DFT results

r2SCAN predicts that Rb2PdC2 [P-3m1] (+0.75% biaxial strain in the (0001) plane) has a calculated band-gap energy of 1.65 eV. In the lab, Rb2PdC2 (P-3m1) shows an optical gap of 2.77 eV (at the absorption edge's inflection point, at an unstated temperature, by diffuse reflectance, on a powder).

PBEsol predicts that Sc3RuIr2P3 [Amm2] (+1% biaxial strain in the (010) plane) has a mean atomic volume of 14.9 Å3/atom.

LAK gives Ga2AlN2Sb [P3m1] (remark: doubtful: it includes the strain energy of another functional's geometry) a ΔHf of -0.46 eV/atom.

PBE predicts that rock salt calcium monoselenide [Fm-3m] has an orientationally averaged electronic relative permittivity εr,∞ of 5.619, a long-wavelength refractive index n∞ averaged over polarisation directions of 2.370 and a Δn (ne − no) of 0.000. Experiment gives it an electronic permittivity of 5.1 (rock-salt) and a refractive index of 2.274 (B1, at 589 nm).

PBE0+D3(BJ) predicts that Sr2SnTiO6 [I4/m] has a calculated band-gap energy of 5.47 eV.

PBE predicts that AgAsS [Pnma] has a calculated band-gap energy of 0.00 eV.

PBEsol gives Ti2SiGe [P21/m] (+1% biaxial strain in the (001) plane) a largest Si–ligand distance in the first coordination shell of 2.826 Å and a relative change in the (001) interplanar spacing of -0.921 %.

LDA predicts that Cd5Hg3Te8 [Pm] (Pm order with 54% unlike pairs) has a mean atomic volume of 33.3 Å3/atom.

PBEsol predicts that SnSi4C5 [P3m1] has an electron band mass of 0.34 mₑ.

PBE gives cubic CsPbBr3 [Pm-3m] (+1.2% uniaxial strain along [110]) a crystallographic density Dx of 4.427 g/cm3, an average distance from each atom to its closest neighbor of 3.247 Å, a d_min(Br–first shell) of 3.002 Å, a largest Br–ligand distance in the first coordination shell of 3.010 Å and an avg. transverse strain εT of -0.439 %. In the lab, unstrained CsPbBr3 (orthorhombic, Pnma) shows a density of 4.87 g/cm³ (300 K).

PBE+U gives CuZnPb2O6 [R3] (remark: doubtful) an electronic DOS in a window of about ±0.2 eV centered on the Fermi energy of 0.301 states/eV per atom and a largest atomic spin magnetic moment of 0.641 μB.

r2SCAN predicts that 2H-SiC [P63mc] (-1.5% biaxial strain in the (0001) plane) has a relative change in the (0001) interplanar spacing of 0.267 %.